First-principles data

Crystal & Space group & System & Method & Volume [Å³/atom] & lab value \\
\hline
ZnHgSeTe & R3m & - & SevenNet-0 (machine-learned potential) & 30 & - \\
ScTaP2Cl2 & R-3m & - & PET-OMat-S (machine-learned potential) & 19 & - \\
rhombohedral Ti2ZrHf2O10 & #160 & - & PET-OMat-S (machine-learned potential) & 10 & - \\
rhombohedral Bi2InScO6 & #146 & - & LDA & 14 & - \\
orthorhombic Al6TaTi & #65 & - & EAM (force field) & 17 & - \\
trigonal Mg3Se2Te & #156 & (0001) in-plane biaxial strain of +0.75% & PET-OMat-S (machine-learned potential) & 30 & - \\
cubic Cr & #229 & - & LDA & 11 & volume 11.99 Å³/atom (diffraction) \\
Ga5InAs6 & Pmm2 & - & PET-OMAD-S (machine-learned potential) & 24 & - \\